{"compound": "monoclinic N2 S3 Tm4", "space_group": "C2/m", "method": "DFT-r2SCAN", "remark": "4f levels left out", "computed band gap [eV]": 1.82}
{"compound": "orthorhombic thallium(I) selenide", "space_group": "Cmc21", "method": "DFT-HSE06", "computed band gap [eV]": 0.35}
{"compound": "Ba2CrF6", "space_group": "P-1", "method": "r²SCAN+U", "computed band gap [eV]": 2.80}
{"compound": "orthorhombic O2 Pb1 Tl2", "space_group": "Pnma", "method": "DFT-HSE06", "computed band gap [eV]": 0.86}
{"compound": "TaBeB", "space_group": "P-62m", "method": "DFT-PBE", "computed band gap [eV]": 0.00}
{"compound": "matlockite-type calcium hydride chloride", "method": "DFT-HSE06", "computed band gap [eV]": 4.94}
{"compound": "cubic Mg1 Mn1", "space_group": "Pm-3m", "method": "DFT-r2SCAN", "computed band gap [eV]": 0.00}
{"compound": "rhombohedral silver hexachloroplatinate", "space_group": "R-3", "method": "DD-r²SCANH with spin-orbit coupling", "computed band gap [eV]": 3.35}
{"compound": "OsCl4", "space_group": "Cmmm", "method": "r²SCAN+rVV10", "computed band gap [eV]": 0.92}
{"compound": "orthorhombic Bi1 O6 P1 Zn2", "space_group": "Pnma", "method": "DFT-r2SCAN", "computed band gap [eV]": 3.41}
{"compound": "LiInS2", "space_group": "Pna21", "method": "DD-RSH-CAM with spin-orbit coupling", "computed band gap [eV]": 4.09, "observed": "band gap 3.57 eV (orthorhombic, direct)"}
{"compound": "tetragonal rubidium perchlorate", "space_group": "I41/amd", "method": "DD-r²SCANH with spin-orbit coupling", "computed band gap [eV]": 10.80}
{"compound": "triclinic Cl6 O1 S2", "space_group": "P1", "method": "r²SCAN+D4", "computed band gap [eV]": 2.90}
{"compound": "monoclinic Al1 Li1 N4 Si2", "space_group": "Pc", "method": "DFT-HSE06", "computed band gap [eV]": 6.02}
{"compound": "monoclinic Os1 Pt1 Tb6", "space_group": "P21/m", "method": "DFT-r2SCAN", "remark": "4f levels left out", "computed band gap [eV]": 0.00}
{"compound": "Ba2YInSe5", "space_group": "Cmc21", "method": "DFT-HSE06", "computed band gap [eV]": 2.04, "observed": "band gap 2.31 eV (powder, diffuse reflectance)"}